{"compound": "zinc-blende ZnS", "space_group": "F-43m", "system": "+6.75% shear strain between [001] and [110]", "method": "Stillinger-Weber (force field)", "energy difference ΔE with respect to the unstrained lattice [meV per atom]": 7.862, "shear stress τ [GPa]": 2.137}
{"compound": "cubic Na2AuSn", "space_group": "F-43m, No. 216", "method": "DFT-r2SCAN", "near-Fermi-level density of states (DOS, window half-width ≈ 0.2 eV) [states/eV per atom]": 0.348, "Fermi-surface average of v_F [10⁵ m/s]": 7.690}
{"compound": "wurtzite AlN", "space_group": "P63mc", "system": "at 3 GPa", "method": "DFT-r2SCAN", "volume per atom [Å3/atom]": 10, "observed": "AlN (P63mc) at ambient pressure: volume = 10.43 Å³/atom (diffraction)"}
{"compound": "hexagonal Rh3Cu", "space_group": "P-6m2, No. 187", "method": "DFT-PBEsol", "remark": "without LO-TO splitting", "top zone-centre optical mode [1/cm]": 258}
{"compound": "anatase TiO2", "method": "DFT-r2SCAN", "length of lattice vector a [Å]": 3.786, "cell length c [Å]": 9.591, "D_calc [g/cm3]": 3.858, "⟨d_NN⟩ [Å]": 1.937, "observed": "a = 3.785, c = 9.513 Å (anatase, powder, diffraction database), density = 3.84 g/cm³ (anatase, specific gravity)"}
{"compound": "rhombohedral Al4C3", "system": "(0001) in-plane biaxial strain of -0.5%", "method": "DFT-PBE", "volume per atom [Å3/atom]": 12, "observed": "unstrained Al4C3 (R-3m): volume = 11.42 Å³/atom (diffraction)"}
{"compound": "tetragonal SrWSe4", "space_group": "I41/a, No. 88", "method": "DFT-PBEsol", "formation energy from the elements [eV/atom]": -0.7}
{"compound": "tetragonal CsInSe2", "space_group": "I4/mcm, No. 140", "method": "DFT-PBEsol", "second-order elastic constant C13 [GPa]": 7.94, "second-order elastic constant C33 [GPa]": 73.19, "second-order elastic constant C44 [GPa]": 9.63, "ν_VRH": 0.269, "polycrystalline longitudinal sound velocity [km s⁻¹]": 2.633, "polycrystalline shear wave velocity [km s⁻¹]": 1.479}
{"compound": "hexagonal Nb2HfC", "space_group": "P63/mmc, No. 194", "method": "DFT-r2SCAN", "remark": "without LO-TO splitting", "top zone-centre optical mode [1/cm]": 604}
{"compound": "brucite MgH2O2", "method": "GW (G₀W₀@PBE)", "calculated band-gap energy [eV]": 7.5}
{"compound": "rock-salt SrS", "space_group": "Fm-3m, No. 225", "system": "under uniaxial strain of +2.4% in the [111] direction", "method": "PET-MAD-S 1.6+D3(BJ) (machine-learned potential)", "volume per atom [Å3/atom]": 27, "observed": "unstrained SrS (Fm-3m): volume = 27.14 Å³/atom (diffraction)"}
{"compound": "D022 TiAl3", "system": "+1.6% uniaxial deformation along [001], cell otherwise fixed", "method": "DFT-PBEsol", "resistivity ρ at 300 K [μΩ·cm]": 10, "observed": "TiAl3 (I4/mmm): resistivity = 20 μΩ cm (film, approximate value)"}